First-principles data

According to PET-OMat-S+D3(BJ) (machine-learned potential), Ba4TeSe3 (space group R-3m) has a formation energy of -1.99 eV/atom. At the r2SCAN+rVV10 level, MnPdNi$_{2}$ (space group P4/mmm) shows a theoretical band gap of 0.00 eV. At the LDA level, Hf$_{2}$RuPd (space group P4/mmm) shows a formation energy of -0.70 eV/atom. According to r²SCAN, InAl$_{2}$P$_{2}$As (space group I$\bar{4}$m2) (ε$_{biax}$ = -3% in the (110) plane) has a strain normal to the (110) plane of 2.921 %. According to optB86b-vdW, γ′-Pt$_{3}$Al (ε$_{biax}$ = +1.6% in the (110) plane) (remark: without LO-TO splitting) has a highest zone-center phonon frequency of 211 cm-1. According to GGA-PBEsol, Sc$_{3}$GeTe$_{2}$ (space group Immm) has an elastic Debye temperature of 324.9 K. At the GGA-PBEsol level, InAlP2 (space group P3m1) (at 2 GPa) shows a theoretical smallest direct gap of 1.669 eV. Experiment gives Al0.5In0.5P (alloy, F-43m) a smallest direct gap of 2.69 eV (film, 5 K). At the r2SCANh level, La2Zn2AsSbO2 (space group P4mm) (+2.4% biaxial strain in the (001) plane) shows a theoretical band gap of 0.88 eV. According to rev-vdW-DF2, Sc2Ni2Si (space group Immm) has a density of states within about 0.2 eV of the Fermi level of 0.819 states/eV per atom. According to MGGAC, SrAl$_{2}$O$_{4}$ (space group Pnma) has a hole mass (harmonic mean over directions) of 1.332 m_e. According to r²SCAN, Al2PSb (space group R3m) has a volume of 24.8 Å³/atom. According to GGA-PBEsol, Ag2CdSiS4 (space group Pmn21) (+1.2% biaxial strain in the (010) plane) has a lowest optical phonon at the zone centre (negative if imaginary) of 34.06 cm⁻¹. At the PET-MAD-S 1.6 (machine-learned potential) level, Pt$_{2}$In$_{2}$Sn (space group P$\bar{3}$m1) shows an elastic constant C44 of 34.48 GPa, a Poisson's ratio (Hill average) of 0.378, a longitudinal speed of sound in a polycrystal of 3.376 km/s, a transverse speed of sound in a polycrystal of 1.495 km/s and an elastic Debye temperature of 183.3 K. At the GGA-PBEsol level, ZrNbW$_{2}$N$_{2}$ (space group Amm2) shows a density of states within about 0.2 eV of the Fermi level of 0.608 states/eV per atom, a Drude plasma energy (mean over directions) of 3.954 eV and a resistivity times mean free path, ρλ (mean over directions) of 11.31 10⁻¹⁶ Ω m². At the r²SCAN level, ScNi4Cd (space group F-43m) shows a density of states within about 0.2 eV of the Fermi level of 0.648 states/eV per atom, a Drude plasma energy (mean over directions) of 3.844 eV and a resistivity times mean free path, ρλ (mean over directions) of 12.20 10⁻¹⁶ Ω m². According to GGA-PBEsol, SrSnZnSb$_{2}$ (space group Cmc2$_{1}$) (in the unit cell of BaSnZnSb$_{2}$) has a lowest optical phonon at the zone centre (negative if imaginary) of 33.71 cm⁻¹. At the r²SCAN level, Cd$_{2}$La$_{2}$CuAgP$_{4}$ (space group Cm) shows a hole mass (harmonic mean over directions) of 0.301 m_e. According to HSE06, GaAlIn2PAs3 (space group Pmm2) has a lowest optical phonon at the zone centre (negative if imaginary) of 58.32 cm⁻¹. At the r²SCAN level, BiGaAlAs$_{3}$ (space group C222$_{1}$) shows a formation energy of -0.18 eV/atom. At the HSE06 level, Cu$_{2}$HgGeTeSSe$_{2}$ (space group P1) (remark: doubtful) shows a theoretical smallest direct gap of 0.602 eV. At the LDA level, AuMnS$_{2}$ (space group R$\bar{3}$m) shows a density of states within about 0.2 eV of the Fermi level of 0.297 states/eV per atom, a mean Fermi velocity of 2.349 10⁵ m/s, a spin polarisation near the Fermi level of -68.09 % and a largest spin moment on one atom of 1.853 μB. At the GGA-PBEsol level, ZnMnSn (space group P4/nmm) (remark: not the ground state) shows a bulk modulus of 97 GPa. At the HSE06 level, KBaAgVSe4 (space group I-4) shows a largest spin moment on one atom of 1.111 μB. At the PET-OMat-S (machine-learned potential) level, Sc4HfTiIr6 (space group C2/m) (-1% biaxial strain in the (100) plane) shows a lowest optical phonon at the zone centre (negative if imaginary) of 65.55 cm⁻¹.